DFT results

With r2SCAN, we obtain for a 2D sheet of H4MgMnO4 (remark: not the ground state) an E_vac − E_CBM of 0.98 eV.
Calculations on a (100)-oriented surface of t-hafnia (thickness t = 3.6 Å) with AM05 (remark: doubtful: it includes the strain energy of another functional's geometry) yield an E_surf of 0.96 J/m^2.
Calculations on a (110)-oriented surface of MnAu2Al (space group Fm-3m) (thickness t = 4.5 Å) with PBE yield a net magnetization of 1.15 μ_B/atom.
Calculations on a (110)-oriented surface of B1 magnesia (thickness t = 6.0 Å) with PBE0@PBE yield a computed electronic band gap of 4.37 eV. Measurements on bulk MgO (Fm-3m) find a band gap of 8.0 eV (probably optical gap).
Calculations on ZnCdGa4O8 (space group F-43m) with MACE-MPA-0 (machine-learned potential) yield a Voigt–Reuss–Hill shear modulus of 60.18 GPa, a polycrystalline Young's modulus (Hill) of 160.2 GPa, an ω_max(Γ) of the simulation cell of 700.5 1/cm, a formation energy referenced to the Fd-3m phases of CdGa2O4 and ZnGa2O4 of 9.636 meV per atom, a Poisson's ratio (Voigt–Reuss–Hill average) of 0.331 and a longitudinal sound velocity vl (polycrystalline) of 6.245 km/s.
With PBEsol, we obtain for NaLi6Sc (space group R-3m) a volume per atom of 22.2 Å3/atom.
Calculations on a thin film exposing the (100) face of TiNiSi2 (approximately 8 Å thick, indexed in the unit cell of the ordered structure) with PBE yield a vacuum work function of 4.28 eV.
With PBEsol, we obtain for a (110)-oriented surface of fcc lanthanum trihydride (thickness t = 9.7 Å) an E_vac − E_CBM of 1.76 eV.
With r2SCAN, we obtain for the (11-20) surface of MgZnO2 (space group P3m1) (4.9 Å film) a computed electronic band gap of 2.73 eV. As measured, Mg0.5Zn0.5O (alloy) has a band gap of 4.5 eV (film, metastable solid solution).
With PBE+D3(BJ), we obtain for HfSn3Se2S6 (space group C2/m) an incompressibility of 35 GPa.
Calculations on Bi substituting for W (next to 6 Te) in WSeTe (space group P-6m2) (under -0.5% of biaxial strain in the (0001) plane, 1 in 8) with rev-vdW-DF2 yield a lattice constant a of 3.398 Å, a length of lattice vector c of 14.42 Å, a ⟨dNN⟩ (dopant site, 6-fold coordination) of 3.063 Å and a change in cell volume per atom of 5.668 %.
With MEAM (force field), we obtain for a (111)-oriented surface of L12 Pd3Fe (space group Pm-3m) (thickness t = 6.6 Å) an E_surf of 1.78 J/m^2.
Calculations on a (001)-oriented surface of cubic zirconium mononitride (thickness t = 11.5 Å) with MACE-MPA-0 (machine-learned potential) yield an E_surf of 1.40 J/m^2.
Calculations on a (001)-oriented surface of KMnS2 (space group C2/c) (thickness t = 12.2 Å) with PBE yield a vacuum work function of 4.56 eV.
Calculations on hexagonal iron(II) selenide (space group P63/mmc) with r2SCAN yield a near-Fermi-level density of states (DOS, window half-width ≈ 0.4 eV) of 1.067 states/eV per atom, a degree of spin polarisation around EF of -45.90 % and a largest single-site spin moment (m_max) of 2.863 Bohr magnetons.
Calculations on PdNi3Si4 (space group P21/m) with r2SCAN yield a near-Fermi-level density of states (DOS, window half-width ≈ 0.4 eV) of 0.289 states/eV per atom.
Calculations on the (100) surface of KNi2Se2 (space group I4/mmm) (3.9 Å film) with r2SCAN yield a near-Fermi-level density of states (DOS, window half-width ≈ 0.2 eV) of 0.761 states/eV per atom.
Calculations on a (11-20)-oriented surface of CoPdNi (space group P3m1) (thickness t = 3.9 Å) with r2SCAN (remark: doubtful: it includes the strain energy of another functional's geometry) yield an E_surf of 1.97 J/m^2.
Calculations on HfNi2Si2 (space group I4/mmm) (with -1.6% equibiaxial strain applied parallel to (001)) with PBE yield a near-Fermi-level density of states (DOS, window half-width ≈ 0.4 eV) of 0.547 states/eV per atom.
With PET-OMat-S (machine-learned potential), we obtain for the (11-20) surface of SnGeSi (space group P3m1) (4.2 Å film, hydrogen-capped) a γ (relative to bulk and molecular H2) of 0.182 J/m^2.
With r²SCAN+rVV10, we obtain for a (010)-oriented surface of RuAs4 (space group P21/c) (thickness t = 10.2 Å) an E_vac − E_CBM of 4.77 eV.
With PBE, we obtain for the (11-20) surface of ZnHfSb2 (space group R3m) (6.8 Å film) an E_surf of 0.37 J/m^2.
With optB88-vdW, we obtain for Nb(Mo) in TaMoS4 (space group P-6m2) (1 out of 4) (remark: doubtful) a near-Fermi-level density of states (DOS, window half-width ≈ 0.4 eV) of 0.451 states/eV per atom.
Calculations on YNbPd (space group I4mm) with PBEsol (remark: without LO-TO splitting) yield a highest phonon wavenumber at q = 0 (without LO–TO splitting) of 201 1/cm.
Calculations on B2 RuAl (space group Pm-3m) with PET-MAD-S 1.6 (machine-learned potential) yield a volume per atom of 13.2 Å3/atom. When it is measured, the volume is 13.39 Å³/atom (diffraction).
With HSE06, we obtain for the (101) surface of PtO (space group P42/mmc) (5.3 Å film) (remark: doubtful) a vacuum work function of 5.83 eV.
Calculations on Rb2KAsClF5 (space group I4mm) with r2SCAN (remark: doubtful: the cell and its end members may not have kept one structure) yield a formation energy referenced to the Fm-3m phases of Rb2KAsF6 and Rb2KAsCl6 of -36.62 meV per atom.
With PBEsol, we obtain for Pb(In) (site 2 of 2) in In2Ga3AlN6 (space group P3m1) (1 out of 8) (remark: doubtful) a net spin magnetic moment per cell of 0.125 Bohr magnetons and a largest single-site spin moment (m_max) of 0.030 Bohr magnetons.
Calculations on KNN (KNaNb2O6) (space group R3) with SevenNet-l3i5 (machine-learned potential) yield a volume per atom of 13.4 Å3/atom.
Calculations on neutral v(Zr) in zirconium dioxide (ZrO2) (space group P42/nmc) (O-rich environment, 24 atoms per supercell) with PBEsol yield an E_form of 6.09 eV.
Calculations on Zn(Sn) in LiCdSn (space group P63/mmc) (25% Zn-doped) with PBEsol yield a near-Fermi-level density of states (DOS, window half-width ≈ 0.4 eV) of 0.218 states/eV per atom.
With LDA, we obtain for a (11-20)-oriented surface of InAl2AsSb2 (space group P3m1) (thickness t = 8.7 Å) an ionization potential of 4.95 eV.